According to hybrid DFT (HSE06), Cs2MnGeCl6 (Fm-3m) has a redshift of the HSE06 gap E_g upon FM alignment of the moments of 0.62 eV and an E_g (HSE06, FM) of 2.88 eV.

At the DFT (r2SCAN) level, Ni6B2P (P-62m) shows a heat of formation of -0.31 eV atom⁻¹.

According to DFT (r2SCAN), ScCo2Ge2 (I4/mmm) has a mass per unit volume of 7.05 g/cm^3, a cohesive energy of 4.70 eV atom⁻¹ and a D(E_F) of 0.44 per eV per atom.

At the hybrid DFT (HSE06) level, hexagonal gallium(II) sulfide shows a calculated direct gap E_g^dir of 2.76 eV. As measured, it has a smallest direct gap of 2.92 eV (modulated reflectance at room temperature).

At the hybrid DFT (HSE06) level, Ba3Zr3O6(BO3)2 (P-62m) shows a calculated direct gap E_g^dir of 5.46 eV.

At the r²SCAN+rVV10 level, orthorhombic perovskite KHgF3 shows a rigidity modulus of 12 GPa and a modulus of elasticity of 33 GPa.

At the r²SCAN+rVV10 level, Li3Mn2Cr3S8 (P-3m1) shows a cell volume per atom of 15.8 Å³/atom.

At the r²SCAN+rVV10 level, Cs2Sn2IBr5 (Pmc21) shows a heat of formation of -1.30 eV atom⁻¹.

According to r²SCAN+U+rVV10, K3Mo2O2Cl8 (Fmmm) has a heat of formation of -1.75 eV atom⁻¹.

According to DFT (r2SCAN), BaCoMnOS2 (Pmm2) has a calculated band gap of 1.11 eV.

At the DFT (r2SCAN) level, ScCrB3 (Cmcm) shows a heat of formation of -0.64 eV atom⁻¹.

At the DFT-PBE level, TiFe (Cmmm) shows a site magnetic moment (max.) of 1.30 μ_B, a μ_0M of 0.13 T, a spin polarization ratio at the Fermi energy (absolute value) of 20 % and an energy of the lowest non-ferromagnetic order relative to the ferromagnetic state of 67 meV per magnetic atom.

According to PBEsol+DMFT at 1200 K with a fixed double counting, YFe2Co3 (P6/mmm) (double counting: fixed, kelvin: 1200) has a magnetic-ion character at the poorer band edge in DMFT, set to 0 if gapless or if a wide band determines the gap of 0.0 %.

At the DFT (r2SCAN) level, ThIr2BeSi (P4/nmm) shows a magnetization M of 0.00 μB per atom.

According to DFT-PBE, MnCu (P63/mmc) has a heat of formation of 0.17 eV atom⁻¹.

According to DFT (r2SCAN), PbBi2TiO6 (P21) has a mass per unit volume of 7.84 g/cm^3, a decomposition energy ΔE_d (compound minus competing phases) of 65 meV atom⁻¹ and a cohesive energy of 4.76 eV atom⁻¹.

At the r²SCAN+U level, FeRuTa2O8 (Imm2) shows a magnetization M of 0.00 μB per atom.

According to DFT (r2SCAN), ScCr2B4 (Immm) (non-spin-polarized) has a mass per unit volume of 5.15 g/cm^3, a cohesive energy of 5.63 eV atom⁻¹ and a D(E_F) of 0.325 per eV per atom.

According to derived from G₀W₀@HSE06, Ba4(Se2)(HF2)2F4 (P-1) has an E_g(G0W0) − E_g(HSE06) of 1.48 eV.

At the r²SCAN+D3 level, NaOH (Pbcm) shows a magnetization M of 0.00 μB per atom.

At the DFT (r2SCAN) level, MgIn2Se4 (R-3m) shows a mass per unit volume of 4.83 g/cm^3, a decomposition energy ΔE_d (compound minus competing phases) of -15 meV atom⁻¹ and a cohesive energy of 3.30 eV atom⁻¹.

According to DFT-PBEsol, HoScS3 (R32) has a cell volume per atom of 22.4 Å³/atom.

At the DFT (r2SCAN) level, NbNi2Be3 (R3m) shows a heat of formation of -0.30 eV atom⁻¹.

According to hybrid DFT (HSE06), Na4Ti3O8 (F222) has a calculated direct gap E_g^dir of 4.01 eV.